DFT results

* CaZnCdGaAl in C2: DFT-HSE06 computed energy gap 0.0 eV
* zinc-blende cadmium(II) telluride in F-43m, under 1 GPa: DFT-r2SCAN (remark: doubtful: two programs disagree under PBEsol) isotropically averaged linear thermal expansion coefficient (TEC) at 300 K 4.254 10⁻⁶/K; vs experiment: CdTe (F-43m) at ambient pressure: linear thermal expansion coefficient 4.9 10⁻⁶/K (300 K)
* Zr4CN3 in P2/m: DFT-r2SCAN computed energy gap 0.0 eV
* Tl2BaPtO4 in I-4m2: OFR2 mean density of states in a window of roughly ±0.2 eV centred on EF 1.187 states/eV per atom
* SrCaPtAu in F-43m: DFT-PBEsol ρ(300 K) 14 μΩ cm
* Mg5Zn in R32: MS0 volume 21 Å³/atom
* Mg3Cd2ZnSe6 in P-4m2: DFT-PBEsol lowest optical-branch frequency at the BZ center (negative for an imaginary mode) 33.00 cm^-1, relative permittivity εr (electronic contribution, averaged over directions) 5.974, mean phonon thermal conductivity κph at a temperature of 300 K 5.257 W/(m·K), κ_lat ⊥ c at 300 K 6.123 W/(m·K), c-axis κ_lat at 300 K 3.523 W/(m·K), directionally averaged lattice thermal conductivity at 300 K without isotope scattering 5.420 W/(m·K)
* Ba3SSe2 in C2/c: PET-OMAD-S (machine-learned potential) volume 34 Å³/atom
* InGaSb2 in P3m1: DFT (LDA) enthalpy of formation -0.1 eV/atom
* NiPtAl2 in P4/mmm: DFT-r2SCAN lowest optical-branch frequency at the BZ center (negative for an imaginary mode) 108.9 cm^-1
* Cs2KBr3 in P-3m1: GW (G₀W₀@HSE06) computed Eg (direct) 7.111 eV
* Cs2ZrF6 (caesium hexafluorozirconate) in P-3m1, lattice fixed to that of Cs2TiF6: DFT-HSE06 computed energy gap 9.1 eV
* SrMgCu2 in R-3m: DFT-PBEsol Debye temperature ΘD from the average sound velocity 243.7 K
* ScInNb2O8 in P2: TASK (remark: doubtful) hole eff. mass (directional harmonic avg.) 2.381 mₑ
* BaTlS6I in P-6m2: DFT-r2SCAN (remark: doubtful) mean density of states in a window of roughly ±0.2 eV centred on EF 0.298 states/eV per atom
* Si (elemental silicon) in Ia-3: DFT-HSE06 volume 18 Å³/atom; vs experiment: volume 18.26 Å³/atom (diffraction)
* Sr2ZnGa3 in Cm: PET-OMat-S (machine-learned potential) volume 24 Å³/atom
* RbCu2AgTeSe in Cm: MS2 (remark: doubtful: it includes the strain energy of another functional's geometry) enthalpy of formation -0.3 eV/atom
* Ga2Al2BAs5 in R3m: optB88-vdW hole eff. mass (directional harmonic avg.) 0.127 mₑ
* AuCu4 in I4/m: EAM (force field) volume 13 Å³/atom
* CaCuAs in P63/mmc: MS0 computed energy gap 0.0 eV
* Ga5AlN6 in C222: vdW-DF3-opt1 (remark: doubtful: it includes the strain energy of another functional's geometry) enthalpy of formation -0.8 eV/atom
* NiCo2GeSi2 in P4mm: PBEsol+DMFT largest lasting magnetic moment of any d shell in the paramagnetic regime 0.254 μ_B, largest instantaneous d-electron local moment 1.339 μ_B, quasiparticle mass enhancement factor m*/mb 1.397
* LaMgPd2Zn in I-4m2, lattice fixed to that of SrMgPd2Zn: DFT-PBEsol ρλ figure of merit for c-axis transport 16.04 10⁻¹⁶ Ω m²